Simulation summary

compound	symmetry	system	functional	remark	result	observed
trigonal BeTe3Zn2	P3m1, trigonal	(11-20) surface, t_film = 6.3 Å	PBEsol	-	electron affinity χ 3.98 eV	-
tetragonal Ni5Pt2	I4/mmm, tetragonal	(101) surface, t_film = 7.9 Å	r2SCAN	-	work function 4.62 eV	-
orthorhombic BaMg2S3	Immm, orthorhombic	-	PET-OMat-S (machine-learned potential)	-	average volume per atom 23.5 A^3/atom	-
monoclinic AgSSeY	P21, monoclinic	-	r2SCAN	-	unit cell dimension a 4.185 Å; b-axis length 6.661 Å; c-axis lattice parameter 6.663 Å; mass density 5.505 g/cc; average nearest-neighbor distance 2.667 Å; conventional-cell β 91.05 deg	-
tetragonal CaCuO2	P4/mmm, tetragonal	substitutional tantalum impurity at the copper site (TaCu), sublattice concentration 1/8	HSE06	doubtful: it includes the strain energy of another functional's geometry	substitutional energy -4.15 eV	-
orthorhombic AlCuNi	Cmcm, orthorhombic	-	PBEsol	-	average volume per atom 11.6 A^3/atom	-
orthorhombic B2GdRu2	Fddd, orthorhombic	-	PBEsol	-	unit cell dimension a 6.547 Å; b-axis length 8.886 Å; c-axis lattice parameter 9.723 Å; mass density 8.948 g/cc; average nearest-neighbor distance 2.191 Å; smallest interatomic separation 2.044 Å	-
monoclinic Al2Ga3In3Sb8	Cm, monoclinic	substitutional silicon impurity at the gallium site (SiGa) (site 1 of 3), sublattice concentration 1/9	PBEsol	doubtful	substitutional energy 1.03 eV	-
BaCoTe2O8	C2/m	-	r2SCAN	-	average volume per atom 16.2 A^3/atom	-
Ti3WAl2C2	P3m1	Zr substituting for Ti (site 2 of 3), 1 in 12	r2SCAN	-	electronic DOS in a window of about ±0.4 eV centered on the Fermi energy 0.371 states/eV per atom	-
triclinic SSe4TeW3	P1, triclinic	-	GFN1-xTB (tight binding)	doubtful: it relaxed to a cell whose proportions differ from the given one's by over 8%	orientationally averaged effective hole mass (harmonic average) 0.515 m_e; max. Γ phonon freq. (computed cell) 388.4 cm^-1; energy of mixing ΔE_mix (reference states: W3S5Te and W3Se5Te, both in space group Cm) -11.09 meV atom⁻¹	-
MnNi4Ge6	I-42m	-	LDA	-	magnetic moment 0.34 μB per atom	-
HgZn3Te4	Pmn21	Ag substituting for Hg, 1 in 4	LDA	-	theoretical widest gap in the density of states around E_F 0.540 eV; theoretical HOMO-LUMO gap 0.000 eV	-
monoclinic GeN8Si4Sn	Pm, monoclinic	-	MACE-MPA-0 (machine-learned potential)	-	average volume per atom 11.9 A^3/atom	-
monoclinic Al4Cu2Ti3	C2/m, monoclinic	(110) surface, t_film = 11.2 Å	HSE06	-	work function 3.96 eV	-
trigonal Fe2O6Sr	P-31m, trigonal	-	r2SCAN	not the ground state	average volume per atom 12.4 A^3/atom	-
cubic perovskite BZO	-	-	HSE06	-	theoretical widest gap in the density of states around E_F 4.730 eV; theoretical HOMO-LUMO gap 4.730 eV	band gap = 4.74 eV (cubic perovskite, UV-visible transmittance)
rhombohedral InSbTe2	R-3m, rhombohedral	(10-10) surface, t_film = 7.7 Å	r2SCAN	-	theoretical E_g (direct) 0.443 eV	-
orthorhombic AsCSc3	Cmcm, orthorhombic	substitutional lanthanum impurity at the scandium site (LaSc) (14-fold site), 5.56% La substitution	vdW-DF-cx	-	electronic DOS in a window of about ±0.4 eV centered on the Fermi energy 0.780 states/eV per atom	-
orthorhombic Co2Cr	Cmcm, orthorhombic	(001) surface, t_film = 5.9 Å	PBEsol	doubtful	work function 5.07 eV	-
monoclinic GaInN5OSc4	Cm, monoclinic	pair in the far arrangement	HSE06	doubtful: the k-mesh, or the interpolation on it, may be too coarse	theoretical widest gap in the density of states around E_F 1.760 eV	-
In4Ga2ScAlO12	P1	-	LDA	-	theoretical band gap E_g 1.66 eV	-
tetragonal Ag2InMg2	P4/mbm, tetragonal	-	PET-OMat-S (machine-learned potential)	-	average volume per atom 20.4 A^3/atom	-
tetragonal Al4Ni3Pt	I4/mmm, tetragonal	neutral antisite nickel on the platinum sublattice (NiPt), 32-atom cell, μ_i = μ_i(pure element)	HSE06	doubtful: it includes the strain energy of another functional's geometry	formation enthalpy 0.91 eV	-
SnGe7Se8	Pm	neutral Se vacancy (site 8 of 8), 32-atom cell, from the pure elements	HSE06	doubtful: it includes the strain energy of another functional's geometry	formation enthalpy 2.54 eV	-
rhombohedral C3HfTa2V	R3m, rhombohedral	neutral carbon vacancy defect (Va_C) (next to 6 Ta), simulation box of 28 atoms	PBEsol	-	electronic DOS in a window of about ±0.4 eV centered on the Fermi energy 0.545 states/eV per atom	-
orthorhombic Ba2PtSi	Amm2, orthorhombic	(010) surface, t_film = 10.1 Å	r2SCAN	-	average nearest-neighbor distance 2.730 Å; slab thickness between the outermost nuclei 7.974 Å; smallest interatomic separation 2.349 Å	-
PdPtGe	I-4m2	(100) surface, 7.9 Å film	HSE06	doubtful: it includes the strain energy of another functional's geometry	surface formation energy 1.25 J m-2	-
monoclinic S3SeTe2Y4	C2, monoclinic	-	HSE06	-	mass density 4.256 g/cc; average nearest-neighbor distance 2.790 Å; unit cell dimension a 6.856 Å; b-axis length 13.48 Å; c-axis lattice parameter 6.856 Å; conventional-cell β 104.5 deg	-
Mn3Sb	-	(111)-oriented film, film thickness ~9 Å	PBEsol+SOC	-	work function 4.36 eV	-
cubic InMgRhZr	F-43m, cubic	(110) surface, t_film = 7.0 Å	PBEsol	-	work function 3.90 eV	-
Ta2Ru3Si2	R3m	Ni substituting for Ru (site 1 of 3), 1 in 12	vdW-DF2	doubtful: the moment doesn't fit the electron count, so bands are partly filled on this k-mesh	total magnetization of the cell 0.901 μB; largest atomic spin magnetic moment 0.166 μB	-